B8 BeSe (pressure: 4 GPa) was studied in GW (G0W0 from r²SCAN), where its calculated minimum direct band gap equals 3.519 eV. In the lab, BeSe (zincblende, F-43m) at ambient pressure shows a smallest direct gap of 5.5 eV (direct gap at zone centre).

Within PBEsol, ZrSnSe2S2 (space group P-4, tetragonal) (+2.4% (110) biaxial strain) is found to have an electron band mass of 0.64 mₑ.

K4NaLiB2P4 (space group Cm, monoclinic) was studied in r2SCAN, where its volume per atom equals 25.8 Å3/atom.

Within r2SCAN, Ni3AgCuGa3 (space group Pmm2, orthorhombic) is found to have an a-axis length of 2.734 Å, a b-axis lattice constant of 7.364 Å, a c of 5.163 Å, a mass density of 8.890 g cm⁻³, a mean nearest-neighbour (NN) spacing of 2.456 Å and a shortest center-to-vertex distance in the Ga coordination polyhedron of 2.432 Å.

C7H5NS5 (space group P-1, triclinic) was studied in r²SCAN+D3(BJ), where its volume per atom equals 13.7 Å3/atom.

Within r2SCAN, TiPt3 (space group Pmmn, orthorhombic) is found to have a volume per atom of 15.2 Å3/atom. As measured, TiPt3 (P-3m1) has a volume of 14.61 Å³/atom (diffraction).

Sc4ZrAg5 (space group P4/mmm, tetragonal) was studied in PET-OMAD-S (machine-learned potential), where its incompressibility equals 90 GPa.

corundum-type Mg4Ta2O9 (space group P-3c1) (+2% biaxial strain in the (11-20) plane) was studied in PBEsol, where its electron band mass equals 1.27 mₑ.

Sn2PtTe6 (space group P-3m1) was studied in BEEF-vdW (remark: without LO-TO splitting), where its highest phonon wavenumber at q = 0 (without LO–TO splitting) equals 170 cm⁻¹.

HfZr2NbTe8 (space group P2/m, monoclinic) was studied in HSE06+D3(BJ), where its ΔEf equals -0.88 eV atom⁻¹.

NiIr3Ga4 (space group Im-3m, cubic) was studied in r2SCAN, where its volume per atom equals 13.6 Å3/atom.

Ga7AlTeSe7 (space group P3m1, trigonal) was studied in LDA, where its electron band mass equals 0.12 mₑ.